Calculated properties

[DFT-PBE] CaAl2PbSi [P3m1], (11-20) surface, 6.5 Å film: CBM depth below vacuum = 3.88 eV
[DFT (LDA)] WMoO4 [Cm], sheet, 1 layer: CBM depth below vacuum = 5.75 eV
[PBEsol+D3+SOC] GaP (gallium phosphide) [R-3m, No. 166], (0001) slab, thickness t = 6.3 Å: CBM depth below vacuum = 3.07 eV [experimental value: GaP (F-43m): electron affinity 3.8 eV]
[hybrid DFT (HSE06)] PdSeS(0 1 0) slab [P2_1/c, No. 14], thickness t = 11.5 Å: CBM depth below vacuum = 4.73 eV
[RPBE] chalcopyrite CuGaSe2 [I-42d], (110) surface, 6.0 Å film: CBM depth below vacuum = 4.41 eV [experimental value: CuGaSe2 (I-42d): electron affinity 4 eV]
[RPBE+D3] BeK4PAs(11-20) slab [R3m, No. 160], thickness t = 8.5 Å: CBM depth below vacuum = 2.40 eV
[r²SCAN+D3(BJ)] Na2H6SnO6 [R-3, No. 148], nanosheet, 2 layers thick: CBM depth below vacuum = 1.73 eV
[DFT (r2SCAN)] SiGeO4(1 1 0) slab [I4_1md, No. 109], thickness t = 6.5 Å: CBM depth below vacuum = 5.19 eV
[hybrid DFT (HSE06)] TiSi3C4(11-20) slab [P3m1, No. 156], thickness t = 7.8 Å: CBM depth below vacuum = 3.56 eV
[DFT (r2SCAN)] YSc2N3 [Cmcm], (001) surface, 4.7 Å film: CBM depth below vacuum = 2.15 eV
[PBE+D3(BJ)] Sn3S5Se [R3, No. 146], nanosheet, 2 layers thick (remark: doubtful): CBM depth below vacuum = 5.33 eV
[HSE06@PBE] wurtzite CdTe [P63mc], (10-10) surface, 16.2 Å film: CBM depth below vacuum = 4.02 eV [experimental value: CdTe (F-43m): electron affinity 4.28 eV (p-type)]